formula  symmetry  system  method  remark  calculated band gap [eV]  measured
Bi2AuAlSe5  P3m1, No. 156  -  DFT (PBEsol)  -  0.00  -
TbAl4  Imma, No. 74  ε_biax = -1% in the (001) plane  DFT (PBEsol)  -  0.00  -
WTi3Si2Ge2  Pm, No. 6  -  WC  -  0.00  -
GeBiInTe4  -  sheet, +0.5% biaxial strain in its plane  DFT-LDA  -  0.41  -
In2SbAs  P-4m2, No. 115  ε_biax = +3% in the (001) plane  DFT (PBE)  -  0.00  InAs0.50Sb0.50 (alloy, zinc blende, F-43m): band gap 0.11 eV (film, 5 K, magneto-infrared transmission)
In5PAs2Sb2  Cm, No. 8  ε_biax = -3.6% in the (010) plane, all other strains zero  HSE03  -  0.65  -
ZrCo6Ge6  P6/mmm, No. 191  ε_biax = +1.6% in the (11-20) plane, all other strains zero  r2SCAN meta-GGA  -  0.00  -
ReW2S3Se3  -  two-dimensional (2D) nanosheet  rVV10  -  0.00  -
LaBiAl2O6  P42/mcm, No. 132  -  HSEsol  doubtful: the step to a band edge, which was taken from another method's bands, may not hold here  4.19  -
NbMoN2  P-3m1, No. 164  -  DFT-LDA  -  0.00  -
NaSbF6  Fm-3m, No. 225  -  DFT (PBE)  -  4.26  -
Ga2TeSe  P-6m2  -1% uniaxial strain along [11-20]  HSE06 hybrid DFT  -  0.98  GaTe0.5Se0.5 (alloy, monoclinic, C2/m): band gap 1.8 eV (nanostructure, photoluminescence)